Crystal	Symmetry	System	Theory	Remark	Result	experiment
AgBC4N4	P-43m	+0.8% uniaxial strain along [001]	MACE-MPA-0 (machine-learned potential)	-	energy relative to the unstrained cell 0.033 meV/atom; uniaxial stress, positive in tension 0.057 GPa	-
Ca2AsI	P3m1, no. 156	[0001]–[1-100] shear strain: +2.25%	LDA	doubtful	hole mass (harmonic mean over directions) 0.976 m_e	-
AgInZnSiTe4	I-4, no. 82	-	PET-MAD-S 1.6 (machine-learned potential)	-	lowest optical phonon at the zone centre (negative if imaginary) 35.56 cm⁻¹	-
InCdTiCl6	P312, no. 149	-	PBEsol	without LO-TO splitting	highest zone-center phonon frequency 295 cm-1	-
LiCa2RuO6	I4/m	-	WC	-	formation energy -2.03 eV/atom	-
ordered Mg0.25Cd0.25Hg0.5Se	P-1, no. 2	under biaxial strain of -2.4% in the (010) plane	HSE06	-	calculated smallest direct gap 2.109 eV	-
Mg7Sn	P-6m2, no. 187	-	r²SCAN	-	formation energy -0.04 eV/atom	-
ordered Mg0.2Cd0.4Hg0.4Se	I-4m2, no. 119	-	r²SCAN	-	volume 28.6 Å³/atom	-
MnNi2Ga3	P4/mmm, no. 123	-	HSE06	not the ground state	density of states within about 0.4 eV of the Fermi level 0.314 states/eV per atom; largest spin moment on one atom 3.925 μB	-
ordered Hf0.25Zr0.75S2	C2/m, no. 12	[010]–[100] shear strain: +3.6%	r2SCAN+D3(BJ)	-	energy relative to the unstrained cell 1.380 meV/atom; shear stress 0.539 GPa	-
UAsTe	P4/nmm, no. 129	-	r²SCAN	-	density of states within about 0.2 eV of the Fermi level 0.968 states/eV per atom; spin polarisation near the Fermi level 85.08 %; shear modulus (Hill average) 39.24 GPa; Young's modulus (Hill average) 98.85 GPa; elastic constant C11 122.6 GPa; elastic constant C12 48.66 GPa	-
ordered Zr0.5Ti0.5AsSe	C2/m, no. 12	-	LDA (VWN)	-	density of states within about 0.4 eV of the Fermi level 0.230 states/eV per atom	-
ordered Zn0.6Hg0.4S0.8Se0.2	I-4m2, no. 119	-	HSE06	-	calculated smallest direct gap 1.281 eV	-
TiMo2S2Se4	P3m1, no. 156	-	HSE06+D3(BJ)	-	density of states within about 0.2 eV of the Fermi level 0.139 states/eV per atom	-
Y3PdAg2	P4/mmm	-	r²SCAN	-	volume 23.0 Å³/atom	-
CTe2	P42/mnm, no. 136	-	rev-vdW-DF2	-	mean electron effective mass 0.60 m_e	-
Ti3Al	Pm-3n	-	r2SCAN+D3(BJ)-ATM	-	formation energy -0.23 eV/atom	Ti3Al (ε): formation enthalpy = -110 kJ/mol
Fe2Co9Cu	P4/mmm, no. 123	-	PET-OMat-S (machine-learned potential)	-	bulk modulus 184 GPa	-
2H-ScCuO2	-	-	PBEsol	-	volume 12.5 Å³/atom	volume = 12.77 Å³/atom (50 K, diffraction)
In2AlP2As	I4/mmm, no. 139	-	PBEsol	-	formation energy -0.09 eV/atom	-
AuAlTe2	I-42d, no. 122	-	optPBE-vdW	-	elastic constant C44 23.44 GPa; Poisson's ratio (Hill average) 0.338; longitudinal speed of sound in a polycrystal 3.334 km/s; transverse speed of sound in a polycrystal 1.650 km/s; elastic Debye temperature 175.0 K	-
Pb3ZnSe2Te2	Pmm2	-	WC	doubtful	hole mass (harmonic mean over directions) 0.173 m_e	-
SrRu2O6	P-31m, no. 162	under biaxial strain of +1.5% in the (11-20) plane	PET-OMAD-S+D3(BJ) (machine-learned potential)	-	volume 13.3 Å³/atom	-
Hf2AlO	P63/mmc, no. 194	-	PBEsol	without LO-TO splitting	highest zone-center phonon frequency 473 cm-1	-